DFT results

Task: estimate the Hartree-Fock result for LiAgGa2Te4 (I-4, no. 82) (remark: without LO-TO splitting).
Answer: highest-frequency Γ mode without LO–TO splitting 260 1/cm

Q: What does PBEsol give for Sr2Cr3As2O2 (I-4m2) (at 4 GPa) (remark: without LO-TO splitting)?
A: The highest-frequency Γ mode without LO–TO splitting is 517 1/cm.

Q: What does r2SCAN give for Fr2CuCl5 (P4/mmm, no. 123) (remark: without LO-TO splitting)?
A: The highest-frequency Γ mode without LO–TO splitting is 294 1/cm.

Task: estimate the HSE06 result for C15 TiCo2 (+2% (110) biaxial strain) (remark: without LO-TO splitting).
Answer: highest-frequency Γ mode without LO–TO splitting 376 1/cm

Q: What does PBEsol give for Mn2Ge (P63/mmc, no. 194) (-1% (0001) biaxial strain) (remark: without LO-TO splitting)?
A: The highest-frequency Γ mode without LO–TO splitting is 321 1/cm.

Task: estimate the PBEsol result for In3AlPN3 (P3m1, no. 156) (remark: without LO-TO splitting).
Answer: highest-frequency Γ mode without LO–TO splitting 672 1/cm

Q: What does HSE06 give for CaGeN (P4/nmm) (+3% uniaxial strain along [001], other dimensions held) (remark: without LO-TO splitting)?
A: The highest-frequency Γ mode without LO–TO splitting is 713 1/cm.

Q: What does HISS give for orthorhombic RuB2 (-0.5% (100) biaxial strain) (remark: without LO-TO splitting)?
A: The highest-frequency Γ mode without LO–TO splitting is 880 1/cm.

Experiment gives EuC2 (C2/c) a highest zone-centre phonon of 1837 cm⁻¹ (powder, Raman).
Q: What does HSE06 give for EuC2 (I4/mmm, no. 139) (remark: without LO-TO splitting)?
A: The highest-frequency Γ mode without LO–TO splitting is 1908 1/cm.

Task: estimate the LDA result for B3 MgSe (-1.5% (001) biaxial strain) (remark: without LO-TO splitting).
Answer: highest-frequency Γ mode without LO–TO splitting 288 1/cm

Task: estimate the CHGNet 0.3.0 (machine-learned potential) result for Cs3WO3F3 (R3) (remark: without LO-TO splitting).
Answer: highest-frequency Γ mode without LO–TO splitting 906 1/cm

Task: estimate the GFN1-xTB (tight binding) result for In5NP2As2 (R3m) (at 4 GPa) (remark: without LO-TO splitting).
Answer: highest-frequency Γ mode without LO–TO splitting 463 1/cm

Task: estimate the HISS result for ordered GaP0.2As0.8 (I-4, no. 82) (remark: without LO-TO splitting).
Answer: highest-frequency Γ mode without LO–TO splitting 372 1/cm

Measurements on unstrained InSe (γ (3R), R3m) find a highest zone-centre phonon of 225 cm⁻¹ (single crystal, A1 nonpolar mode, Raman scattering).
Task: estimate the LDA result for γ-InSe (ε_[1-100] = -3%, uniaxial) (remark: without LO-TO splitting).
Answer: highest-frequency Γ mode without LO–TO splitting 231 1/cm

Task: estimate the r2SCAN result for Sc2MoB6 (P6/mmm, no. 191) (remark: without LO-TO splitting).
Answer: highest-frequency Γ mode without LO–TO splitting 859 1/cm

Q: What does PBEsol give for Al2SiS (I-42d, no. 122) (remark: without LO-TO splitting)?
A: The highest-frequency Γ mode without LO–TO splitting is 465 1/cm.

Task: estimate the PBEsol result for Eu2FeH6 (Fm-3m) (+1% biaxial strain in the (001) plane) (remark: without LO-TO splitting).
Answer: highest-frequency Γ mode without LO–TO splitting 1596 1/cm

Q: What does PBEsol give for BaSnBiTaO6 (Cm, no. 8) (remark: without LO-TO splitting)?
A: The highest-frequency Γ mode without LO–TO splitting is 764 1/cm.

Q: What does HSE06 give for ordered Ba0.8Ca0.2Te (I4/mmm, no. 139) (remark: without LO-TO splitting)?
A: The highest-frequency Γ mode without LO–TO splitting is 165 1/cm.

Task: estimate the r2SCAN result for CsSrInI6 (P312) (remark: without LO-TO splitting).
Answer: highest-frequency Γ mode without LO–TO splitting 145 1/cm

Q: What does PBEsol give for ZnGaAsO (Pca21) (remark: without LO-TO splitting)?
A: The highest-frequency Γ mode without LO–TO splitting is 470 1/cm.

In the lab, unstrained GdScO3 (Pnma) shows a highest zone-centre phonon of 669 cm⁻¹ (single crystal, polarized Raman scattering at room temperature).
Task: estimate the HSE06 result for perovskite GdScO3 (uniaxially strained by +3% along [100], zero transverse strain) (remark: without LO-TO splitting).
Answer: highest-frequency Γ mode without LO–TO splitting 637 1/cm

Q: What does PBEsol give for AlB2-type ZrB2 (remark: without LO-TO splitting)?
A: The highest-frequency Γ mode without LO–TO splitting is 783 1/cm.

Measurements on unstrained Ga2O3 (β, C2/m) find a highest zone-centre phonon of 766.7 cm⁻¹ (298 K, Ag(10), highest Raman-active mode).
Task: estimate the PBEsol result for beta-Ga2O3 (C2/m) (-1.5% biaxial strain in the (001) plane) (remark: without LO-TO splitting).
Answer: highest-frequency Γ mode without LO–TO splitting 740 1/cm